Calculated properties

With DFT-HSE06, we obtain for Au₇Pd₂ (#162) an average DOS within approximately ±0.4 eV of the Fermi level of 0.262 states/eV per atom.
Calculations on a neutral Al-on-Ga antisite (site 3 of 4) in Ga2AlN3 (Pm) (24-atom cell) with r2SCANh yield a calculated max. energy gap near E_F of 3.794 eV and a calculated E_gap (HOMO-LUMO) of 3.794 eV. In experiments on Ga2AlN3 (alloy, P63mc), the band gap is 4.09 eV (film, photoluminescence peak).
With DFT-r2SCAN, we obtain for a zinc substitutional on aluminum (site 3 of 3) in Al₃InPAs₃ (#25) (1 in 12) an a of 4.052 Å, a b of 4.019 Å, a c-axis lattice parameter of 11.54 Å, a ⟨d⟩ from the doped site to its 4 NNs of 2.422 Å and a ΔV_atom/V_atom of -0.155 %.
With DFT-PBEsol, we obtain for an arsenic substitutional on oxygen in double perovskite strontium aluminum tantalate (1 in 24) a substitutional energy of 9.69 eV.
With DFT-r2SCAN, we obtain for the (112̄0) RhNaS₂ surface (#164) (5.4 Å film) a mean nearest-neighbor separation of 2.415 Å, a film thickness t from the outermost nuclear positions of 3.872 Å and a minimum nearest-neighbour distance of 2.272 Å.
Calculations on Zn8S6TeSe (Pm) with optB88-vdW (remark: doubtful: it includes the strain energy of another functional's geometry) yield a ΔE_mix vs. R3m Zn₄S₃Te and R3m Zn₄S₃Se of 1.184 meV atom⁻¹.
Calculations on Cu3AgSi2S2Se4 (P1) with DFT-HSE06 yield a calculated band gap E_g of 1.90 eV.
With PET-MAD-S 1.6 (machine-learned potential), we obtain for the (010) surface plane of BaSi₂ (barium disilicide) (#12) (4.2 Å film) a surface energy of 0.59 J/m².
Calculations on neutral arsenic on the carbon site (next to 6 Nb) in NbZrCAs (#164) (32-atom cell) with r2SCAN+D3(BJ)-ATM yield an average DOS within approximately ±0.4 eV of the Fermi level of 0.253 states/eV per atom.
Calculations on an iron substitutional on tin in Sn₆SiO₈ (#119) (1 in 12) with DFT-HSE06 yield a calculated max. energy gap near E_F of 2.039 eV, a calculated E_gap (HOMO-LUMO) of 2.039 eV, a net μ_spin per cell of 4 Bohr magnetons and a largest atomic spin magnetic moment of 3.395 Bohr magnetons.
With DFT-PBEsol, we obtain for the (001) surface of CaInF6 (Fm-3m) (12.9 Å film) an average DOS within approximately ±0.2 eV of the Fermi level of 1.981 states/eV per atom.
Calculations on Sb substituting for Te in Cs2TeO3 (P3) (1 in 6) with DFT-r2SCAN yield a calculated max. energy gap near E_F of 2.677 eV and a calculated E_gap (HOMO-LUMO) of 1.130 eV.
With PET-OMAD-S (machine-learned potential), we obtain for Hf2TaAg (Ama2) a compression modulus of 131 GPa.
With DFT-HSE06, we obtain for In₃B₂As₄Sb (#1) a calculated max. energy gap near E_F of 0.555 eV and a calculated E_gap (HOMO-LUMO) of 0.555 eV.
With r2SCAN0, we obtain for TiZnNa₂SSe₃ (#8) a calculated band gap E_g of 2.56 eV.
Calculations on a neutral phosphorus vacancy (4-fold site) in ZnPt₇Ca₂P₃ (#119) (26-atom cell) with DFT-r2SCAN yield an average outward displacement of the defect's nearest neighbors of -0.155 Å and a maximum displacement of a host atom from its unrelaxed position of 0.166 Å.
With BEEF-vdW, we obtain for the (001) Zr₂BN surface (#63) (8.0 Å film) an average DOS within approximately ±0.2 eV of the Fermi level of 0.601 states/eV per atom.
Calculations on Ga3Al3N5Sb (P3m1) with r2SCAN+rVV10 yield an average DOS within approximately ±0.4 eV of the Fermi level of 0.088 states/eV per atom.
With sX-LDA, we obtain for a sheet of ZrPtSSe3 (Cm) (2 layers) a calculated minimum vertical band gap of 0.844 eV.
With DFT-PBEsol, we obtain for Pd₄Zr₃P₂As₂ (#121) an E_f of -0.74 eV/atom.
Calculations on a neutral potassium vacancy (10-fold site) in W₂K₄OCl₁₀ (#139) (34-atom cell, from the pure elements) with DFT (LDA) (remark: doubtful: it includes the strain energy of another functional's geometry) yield an E_form of 2.80 eV.
With DFT-r2SCAN, we obtain for a neutral barium vacancy (4-fold site) in In₄Mg₄Ba₅ (#2) (26-atom cell) an average DOS within approximately ±0.4 eV of the Fermi level of 0.750 states/eV per atom.
With DFT (LDA), we obtain for the (001) AgCsBr₂ surface (#129) (10.1 Å film) an E_vac − E_VBM of 5.22 eV.
Calculations on the (001) Cu₂Pd₃ surface (#123) (9.0 Å film) with DFT-r2SCAN (remark: doubtful) yield an average DOS within approximately ±0.2 eV of the Fermi level of 0.941 states/eV per atom.
Calculations on Sn₂Pd₅Ag₃Au₂ (#8) with DFT-PBEsol yield a mean separation ⟨d⟩ between silver and its 12 closest neighbors of 2.863 Å and a mean separation ⟨d⟩ between palladium and its 12 closest neighbors of 2.856 Å.
Calculations on Ga₂InHg₃Te₃I₃ (#157) with MACE-MPA-0+D3(BJ) (machine-learned potential) yield a cell volume per atom of 33.8 Å³/atom.
Calculations on the (11-20) surface of Hg3ZnTe4 (R3m) (9.1 Å film) with N12 yield an electron affinity of 3.88 eV.
With r2SCAN+SOC, we obtain for Sc₅YC₂ (#12) a cell volume per atom of 20.5 Å³/atom.
Calculations on rock-salt InSe (Fm-3m) with SCAN+rVV10 yield an average DOS within approximately ±0.4 eV of the Fermi level of 0.413 states/eV per atom.
With DFT-r2SCAN, we obtain for PdV (#62) an average DOS within approximately ±0.4 eV of the Fermi level of 1.200 states/eV per atom.
Calculations on a neutral Sn vacancy in Pt9InSn2 (P4/mmm) (24-atom cell) with DFT-r2SCAN yield an average DOS within approximately ±0.4 eV of the Fermi level of 0.640 states/eV per atom.
With DFT-PBEsol, we obtain for VAgF₆ (#12) an a of 9.547 Å, a b of 5.857 Å, a c-axis lattice parameter of 5.544 Å, a density of 3.562 g cm⁻³, a mean nearest-neighbor separation of 1.862 Å and a conventional unit cell angle β of 124.9 °.